r2SCAN+rVV10 gives ordered MgTe₀.₈S₀.₂ (I4̄) a cell volume per atom of 30.9 Å³/atom. r2SCAN+rVV10 predicts that Sc₆GeTe₅ (C2/m) has a cell volume per atom of 24.6 Å³/atom. r²SCAN gives Pt₆BaLi₆ (Immm) a cell volume per atom of 16.6 Å³/atom. r2SCAN+rVV10 gives PS₂ (P2₁) a cell volume per atom of 22.2 Å³/atom. r2SCAN+rVV10 predicts that alpha-trilithium borate has a cell volume per atom of 8.5 Å³/atom. In experiments on it, the volume is 8.74 Å³/atom (diffraction). r²SCAN gives calcite-type scandium orthoborate (R3̄c) a cell volume per atom of 10.0 Å³/atom. In experiments on it, the volume is 9.93 Å³/atom (diffraction). r2SCAN+rVV10 predicts that Pd₂Ca₃ (I4/mmm) has a cell volume per atom of 25.2 Å³/atom. r2SCAN+rVV10 gives TiCr2 (Fd-3m) a cell volume per atom of 13.1 Å³/atom. In the lab, TiCr2 (P63/mmc) shows a volume of 14.05 Å³/atom (diffraction). r2SCAN+D4 gives Ge₅As₂Te₈ (P3̄m1) a cell volume per atom of 26.9 Å³/atom. r²SCAN predicts that IrBa₂RbO₆ (P2₁/c) has a cell volume per atom of 17.1 Å³/atom. r²SCAN predicts that alpha-strontium carbodiimide (Pnma) has a cell volume per atom of 16.7 Å³/atom. When SrCN2 (R-3m) is measured, the volume is 17.12 Å³/atom (293 K, diffraction). HSEsol gives Ge3Te4 (R-3m) a cell volume per atom of 26.4 Å³/atom. HSE predicts that ilmenite-type zinc tin trioxide has a cell volume per atom of 11.4 Å³/atom. HSE gives Pb₄Rb₂O₇ (P1̄) a cell volume per atom of 19.3 Å³/atom. PBE0 predicts that double perovskite SnMgLa₂O₆ has a cell volume per atom of 12.9 Å³/atom. HSE predicts that Sc₂ZnS₄ thiospinel has a cell volume per atom of 20.7 Å³/atom. r²SCAN gives barium disilicate (Cmce) a cell volume per atom of 11.2 Å³/atom. Experiment gives BaSi2O5 (Pnma) a volume of 15.05 Å³/atom (diffraction). HSE06+D3 predicts that CdAg₂SiSeS₃ (Pmn2₁) has a cell volume per atom of 22.1 Å³/atom. r2SCAN+rVV10 gives HgCdSn2Sb4 (I-4) a cell volume per atom of 34.4 Å³/atom. r2SCAN+rVV10 gives CdGe₂As₂ (R3̄m) a cell volume per atom of 20.7 Å³/atom. r2SCANh predicts that Al₃AgAs₂Te₂ (P4̄m2) has a cell volume per atom of 26.5 Å³/atom. r²SCAN predicts that Ti3Ni2Zn3 (P-62m) has a cell volume per atom of 14.3 Å³/atom. r²SCAN predicts that Sn₂Cu₅Te₇ (C2) has a cell volume per atom of 28.0 Å³/atom. r²SCAN gives TaInSr₂O₆ (P2₁/c) a cell volume per atom of 13.4 Å³/atom. Measurements on it find a volume of 13.35 Å³/atom (diffraction). r²SCAN gives Na₃K₂SiP₃ (Pnma) a cell volume per atom of 25.4 Å³/atom. Experiment gives it a volume of 25.05 Å³/atom (diffraction). r²SCAN gives Ga₆Sr₅O₁₄ (P2₁/c) a cell volume per atom of 14.5 Å³/atom. r²SCAN predicts that ordered Ga₀.₅Al₀.₅N (Pmc2₁) has a cell volume per atom of 10.9 Å³/atom. r²SCAN gives Mg3Au2Zn (Cmmm) a cell volume per atom of 17.4 Å³/atom. r2SCAN+rVV10 gives ZrY₃O (P4/mmm) a cell volume per atom of 23.1 Å³/atom. HSE gives Mg4CdTe5 (P3m1) a cell volume per atom of 34.1 Å³/atom. r²SCAN predicts that Pt₂KSe₃ (R3̄m) has a cell volume per atom of 25.8 Å³/atom. r2SCAN+rVV10 predicts that LiKS (P4/nmm) has a cell volume per atom of 21.2 Å³/atom.